Calculated properties

Compound, Symmetry, System, Method, Calculated bandgap energy [eV], measured
trigonal ZnHg2CdTe4, P3m1, -, HSE06 hybrid DFT, 0.65, -
tetragonal MoVN, P4/nmm, -, WC, 0.00, -
orthorhombic CuMgCsSe2, Cmme, -, DD-r²SCANH, 4.05, -
Tl2Ga2Se3Te, R3m, -, revPBE0, 0.95, -
δ-Sb2Te, -, +1.6% [1-100] uniaxial strain, r²SCAN+D3(BJ), 0.00, -
hexagonal NbZrSiC, P-6m2, at the lattice parameters of ZrNbAlC, r²SCAN-L, 0.00, -
hcp iridium, -, -, DFT-LDA, 0.00, "Ir (Fm-3m): band gap = 0 eV (a metal, no gap)"
cubic Li2RbAs, Fm-3m, -, revPBE0, 2.67, -
orthorhombic Zn4SnSe5, Imm2, -, DD-RSH-CAM+SOC, 1.59, -
orthorhombic C2A (Ca2Al2O5), Fmmm, -, HSE06 hybrid DFT, 5.19, -
tetragonal AgTi2, I4/mmm, -, vdW-DF-cx, 0.00, -
Hg2MgZn3S4Se2, Pm, -, HSE06 hybrid DFT, 1.14, -
infinite-layer CuSrO2, P4/mmm, "uniaxial ε_[110] = +3.6%, ε_⊥ = 0", HSE06 hybrid DFT, 0.00, unstrained CuSrO2 (phase not stated): optical gap = 1.8 eV (charge-transfer gap)
zinc-blende MgSe, F-43m, -, DFT (PBEsol), 2.52, "band gap = 4.05 eV (zinc blende, 300 K)"
Cs3Au2I, Immm, on the lattice of Cs3Au2Br, DD-r²SCANH, 4.19, -
tetragonal Ga2AsSb, P-4m2, (001) in-plane biaxial strain of +0.75%, B1WC, 0.70, "unstrained GaAs0.5Sb0.5 (alloy, F-43m): band gap = 0.81 eV"
Mg5SSe4, Immm, at 4 GPa, DD-RSH-CAM, 3.18, -
tetragonal Mg2Cs2PSb, P4mm, -, GW (G0W0@r²SCAN), 2.00, -
monoclinic AlGaS2Se, Cm, "uniaxial ε_[010] = +2.4%, ε_⊥ = 0", HSE06 hybrid DFT, 2.92, -
rhombohedral In7PAs6, R3m, -, HSE06 hybrid DFT, 0.49, -
orthorhombic ZnAg4, Immm, -, DFT-LDA, 0.00, -
rhombohedral YCd2AsO6, R3, -, M05-2X, 7.05, -
cubic Zn7Ta, Fm-3m, -, r2SCAN meta-GGA, 0.00, -
MgHgSn2As4, I-4, -, HSEsol, 0.46, -
cubic GaPtNb6, Pm-3, -, HISS+SOC, 0.00, -
tetragonal Au2LaSi2, I4/mmm, -, HSE06 hybrid DFT, 0.00, -
cubic TlLiRb2Cl6, Fm-3m, -, HSEsol+SOC, 2.79, -
hexagonal Cu3Ir2Pt, P-6m2, "+2.25% biaxial strain in (0001), no Poisson relaxation", r²SCAN+SOC, 0.00, -
monoclinic GaCu2Pt3, P2/m, -, optB86b-vdW, 0.00, -
RhAsSe, P213, at 20 GPa, r²SCAN+D3(BJ), 1.30, -
rhombohedral Sr2SSe, R-3m, -, HSE06 hybrid DFT, 3.11, -
rocksalt lanthanum monoxide, Fm-3m, (001) in-plane biaxial strain of -1.5%, HISS+SOC, 0.00, "unstrained LaO (NaCl type, Fm-3m): band gap = 0 eV (metallic, no gap)"